{"formula": "CoB", "sg": "Pnma", "case": "+1.5% shear strain between [001] and [010]", "xc": "DFT-PBEsol", "electronic DOS in a window of about ±0.2 eV centered on the Fermi energy [states/eV per atom]": 0.196, "strain energy [meV/atom]": 1.171, "shear component of the stress tensor [GPa]": 3.307}
{"formula": "CaSrOTe", "sg": "P63mc, hexagonal", "xc": "SevenNet-l3i5 (machine-learned potential)", "G_Hill [GPa]": 14.68, "isotropic Young's modulus in the Voigt–Reuss–Hill (VRH) scheme [GPa]": 39.36, "c11 [GPa]": 55.26, "c12 [GPa]": 32.18, "c13 [GPa]": 32.36, "c33 [GPa]": 67.84}
{"formula": "Ga2Hf2La", "sg": "I4/mmm, tetragonal", "xc": "PET-OMat-S (machine-learned potential)", "c44 [GPa]": 44.39, "ν (Hill average)": 0.339, "longitudinal wave velocity of the polycrystalline aggregate [km s⁻¹]": 3.522, "transverse elastic wave velocity in the polycrystal [km s⁻¹]": 1.739, "ΘD (elastic) [K]": 203.1}
{"formula": "TiIrBi", "sg": "F-43m", "case": "at 2 GPa", "xc": "SevenNet-0 (machine-learned potential)", "mean atomic volume [Å³ per atom]": 21}
{"formula": "D019 MoCo3", "sg": "P63/mmc", "xc": "PBEsol+DMFT", "long-time d-shell moment in the paramagnet (maximum over sites) [μ_B]": 0.256, "highest instantaneous on-site magnetic moment of the d electrons [μ_B]": 1.771, "m*/m_band": 1.567}
{"formula": "Be2SSe", "sg": "P-4m2, tetragonal", "case": "+2% equibiaxial strain in (100), other strain components zero", "xc": "SCAN", "strain energy [meV/atom]": 7.772, "average in-plane stress (σxx + σyy)/2 (tensile > 0) [GPa]": 4.143}
{"formula": "Cd3Zn2Se2Te3", "sg": "Imm2", "xc": "Stillinger-Weber (force field)", "G_Hill [GPa]": 21.99, "isotropic Young's modulus in the Voigt–Reuss–Hill (VRH) scheme [GPa]": 57.57, "ν (Hill average)": 0.309, "longitudinal wave velocity of the polycrystalline aggregate [km s⁻¹]": 3.717, "transverse elastic wave velocity in the polycrystal [km s⁻¹]": 1.954, "ΘD (elastic) [K]": 211.6}
{"formula": "Zn4HgTe5", "sg": "R3m, rhombohedral", "xc": "DFT-PBEsol", "formation energy per atom [eV atom⁻¹]": -0.3}
{"formula": "BiCu2LaO2Se2", "sg": "P4mm, tetragonal", "xc": "SevenNet-l3i5 (machine-learned potential)", "mean atomic volume [Å³ per atom]": 18}
{"formula": "PtTa3Hf2", "sg": "R-3m, rhombohedral", "xc": "DFT-r2SCAN", "mean atomic volume [Å³ per atom]": 19}
{"formula": "MgZnS2", "sg": "P3m1", "xc": "DFT-HSE06", "computed band gap [eV]": 3.6}
{"formula": "AlRhBr6", "sg": "C2, monoclinic", "xc": "LC-ωPBE", "computed minimum direct energy gap [eV]": 8.331}
{"formula": "behierite (BTaO4)", "xc": "HSE06+BSE", "exciton binding energy (lowest direct state) [eV]": 0.524, "lowest optically allowed excitonic transition energy [eV]": 4.764, "refractive index n at 589 nm with electron-hole interaction": 2.261}
{"formula": "rock-salt ScN", "sg": "Fm-3m", "case": "+3% uniaxial strain along [111]", "xc": "DFT-HSE06", "remark": "without LO-TO splitting", "highest-frequency Γ mode without LO–TO splitting [cm⁻¹]": 290, "experiment": "ScN (Fm-3m): highest zone-centre phonon 340.7 cm⁻¹ (film, spectroscopic ellipsometry)"}
{"formula": "V2CaBa2O8", "sg": "R-3m, rhombohedral", "xc": "DFT-r2SCAN", "remark": "doubtful", "directionally averaged hole effective mass (harmonic mean) [m₀]": 3.113}
{"formula": "ScAgCuIn", "sg": "F-43m", "case": "+1% biaxial strain in the (001) plane", "xc": "PET-OMat-S (machine-learned potential)", "mean atomic volume [Å³ per atom]": 18}
{"formula": "PtTa", "sg": "P4/mmm, tetragonal", "xc": "DFT (LDA)", "electronic DOS in a window of about ±0.4 eV centered on the Fermi energy [states/eV per atom]": 0.595}
{"formula": "ZrNbSi2As2", "sg": "P4mm", "case": "on the lattice of TiNbSi2As2", "xc": "DFT-PBEsol", "computed band gap [eV]": 0.0}
{"formula": "SnZnPbTe3", "sg": "Imm2, orthorhombic", "xc": "DFT-PBEsol", "mean atomic volume [Å³ per atom]": 29}
{"formula": "Li2NaKSe2", "sg": "P4mm, tetragonal", "case": "in the KNaLi2S2 lattice", "xc": "DFT-PBEsol", "computed minimum direct energy gap [eV]": 2.591}
{"formula": "BiAu3Na2KSb", "sg": "R3m, rhombohedral", "xc": "PET-OMat-S+D3(BJ) (machine-learned potential)", "lowest optical phonon frequency at Γ (imaginary shown as negative) [cm⁻¹]": 26.68}
{"formula": "BaC2N2Se2", "sg": "C2/c", "xc": "PET-OMat-S (machine-learned potential)", "lowest optical phonon frequency at Γ (imaginary shown as negative) [cm⁻¹]": 14.45}
{"formula": "SnMnSrSb", "sg": "Cmcm, orthorhombic", "xc": "DFT-PBEsol", "mean atomic volume [Å³ per atom]": 26}
{"formula": "Co4P4SeS3", "sg": "R3, rhombohedral", "case": "+2.4% isotropic strain within the (10-10) plane", "xc": "DFT-r2SCAN", "computed minimum direct energy gap [eV]": 1.445}
{"formula": "AgCuHgGeSe4", "sg": "I-4", "case": "+1% biaxial strain in the (100) plane, other dimensions held", "xc": "DFT-r2SCAN", "mean nearest-neighbor separation [Å]": 2.483, "shortest center-to-vertex distance in the Ag coordination polyhedron [Å]": 2.645, "longest Ag bond length in the first coordination shell [Å]": 2.646}
{"formula": "Al3BN2P2", "sg": "P-4m2, tetragonal", "xc": "AM05", "remark": "doubtful: the gap is so narrow that the bands may be inverted", "me* [m₀]": 0.37}
{"formula": "PtSrAs", "sg": "Fdd2, orthorhombic", "xc": "mBEEF", "mean atomic volume [Å³ per atom]": 23}
{"formula": "Ga4In2PAs5", "sg": "Pmm2, orthorhombic", "case": "ε = -3.6% along [001], all other strain components zero", "xc": "DFT-r2SCAN", "lowest optical phonon frequency at Γ (imaginary shown as negative) [cm⁻¹]": 51.33}
{"formula": "K4H2ClBr", "sg": "P2/m, monoclinic", "case": "at 4 GPa", "xc": "DFT-r2SCAN", "total (electronic + ionic) dielectric constant": 5}
{"formula": "AcLuTe3", "sg": "Cmcm", "xc": "DFT-r2SCAN", "directionally averaged hole effective mass (harmonic mean) [m₀]": 0.359}
{"formula": "BaMgO2", "sg": "P4/nmm", "xc": "AM05", "remark": "without LO-TO splitting", "highest-frequency Γ mode without LO–TO splitting [cm⁻¹]": 542}
{"formula": "AlCuMg", "sg": "Imma, orthorhombic", "case": "at 15 GPa", "xc": "EAM (force field)", "lowest optical phonon frequency at Γ (imaginary shown as negative) [cm⁻¹]": 85.26}